Pt9Ga3B4 (P-62c): theory against experiment

### Volume
| source | value | notes |
|---|---|---|
| r²SCAN | 13.49 Å³/atom | calculated |
| expt. | 13.21 Å³/atom | diffraction |